MgZn3SnO6 (R3m) by SevenNet-l3i5 (machine-learned potential) -> V/N 12.3 Å³/atom
ordered W₀.₅Mo₀.₅S₂ (P-6m2, #187) by rev-vdW-DF2 -> V/N 18.1 Å³/atom
Ga7AlP6Sb2 (Pm), -2% biaxial strain in the (001) plane by PBEsol -> V/N 21.5 Å³/atom
ordered In₀.₅Al₁.₅O₃ (Cm, #8), (001) biaxial strain, ε = -1.6% by PBEsol -> V/N 9.8 Å³/atom
FeCo₂ (R3m, #160) by SevenNet-l3i5 (machine-learned potential) -> V/N 11.8 Å³/atom
Al₃B₅N₈ (Cm, #8), -1% uniaxial deformation along [100] by PET-OMat-S (machine-learned potential) -> V/N 7.6 Å³/atom
CuSn₄ (Ccce, #68), (010) biaxial strain, ε = +1.5% by MACE-MPA-0 (machine-learned potential) -> V/N 25.0 Å³/atom
Li₂PbTiSe₄ (Pmm2, #25) by PBE -> V/N 23.4 Å³/atom
Ti₂V₂Si₃Hf (Pm, #6) by PBE -> V/N 15.0 Å³/atom
Zr₃CN₂ (I4/mmm, #139) by PBEsol -> V/N 12.1 Å³/atom
yellow InI₃ by PET-MAD-S 1.6+D3(BJ) (machine-learned potential) -> V/N 42.9 Å³/atom
rutile TiO₂ (P4₂/mnm, #136), (001) biaxial strain, ε = -2% by r2SCAN -> V/N 10.2 Å³/atom; vs experimental value: unstrained TiO2 (P42/mnm): volume = 10.39 Å³/atom (diffraction)
MgCuPI (Pmm2) by PBEsol -> V/N 25.1 Å³/atom
CaTaNb₂O₆ (Amm2, #38), (100) biaxial strain, ε = -1.5% by PBEsol -> V/N 12.1 Å³/atom
double perovskite Sr₂CuWO₆, +1.5% uniaxial deformation along [100] by SevenNet-0 (machine-learned potential) -> V/N 13.0 Å³/atom; vs experimental value: unstrained Sr2CuWO6 (I4/m): volume = 12.40 Å³/atom (diffraction)
ZrSSe (P3m1) by LDA -> V/N 22.3 Å³/atom